DFT results

| compound | symmetry | case | method | remark | result | expt. |
|---|---|---|---|---|---|---|
| intermetallic PdAuSn8 | C222 | +1.6% (010) biaxial strain | PET-MAD-S 1.6 (machine-learned potential) | - | volume 25.2 Å³ per atom | - |
| LaYTa2O8 | C2 | +1.5% biaxial strain in the (001) plane | PBE | - | volume 13.5 Å³ per atom | - |
| indium gallium nitride InGaN2 | P3m1 | +1% [0001] uniaxial strain | GW (G0W0@PBE) | - | calculated band gap 0.71 eV | In0.5Ga0.5N (alloy, wurtzite, P63mc): band gap = 1.75 eV (film, 295 K, optical absorption) |
| intermetallic PtCuSn2 | Pnnm | +3% (001) biaxial strain | PBE | - | lattice constant a 5.453 Å; lattice constant b 7.322 Å; lattice constant c 4.106 Å; density 10.05 g/cm³; mean distance to the nearest neighbour 2.727 Å; shortest distance from Pt to its first shell of neighbours 2.727 Å | - |
| tin magnesium oxide SnMgO2 | Imma | +1% (001) biaxial strain | r2SCAN | - | calculated band gap 2.06 eV | - |
| Mg3SSe2 | P3m1 | - | PBEsol | - | lowest optical phonon at the zone centre (negative if imaginary) 45.47 cm⁻¹; mean electronic relative permittivity 4.581; long-wavelength refractive index (mean over directions) 2.140; birefringence (extraordinary less ordinary index) -0.004 | - |
| Zn4TeSSe2 | Pm | - | AM05 | - | mean electron mass 0.12 electron masses | - |
| lanthanum yttrium lutetium oxide La2YLuO6 | Pm | - | PBEsol | - | energy of formation -3.70 eV per atom | - |
| TiMoCSn | Pmm2 | - | MACE-MPA-0 (machine-learned potential) | - | volume 17.3 Å³ per atom | - |
| intermetallic MnFePdPt | Pmm2 | - | r2SCAN | not the ground state | density of states within about 0.2 eV of the Fermi level 0.535 states/eV per atom; mean Fermi velocity 4.990 10⁵ m/s; spin polarisation near the Fermi level -49.43 %; largest spin moment on one atom 3.955 μB | - |
| cesium aluminum fluoride CsAlF4 | I-4m2 | - | RPBE | - | energy of formation -3.19 eV per atom | - |
| wurtzite SiGe | P63mc | +2.4% biaxial strain in the (10-10) plane, other dimensions held | PET-OMat-S (machine-learned potential) | - | lowest optical phonon at the zone centre (negative if imaginary) 77.75 cm⁻¹ | - |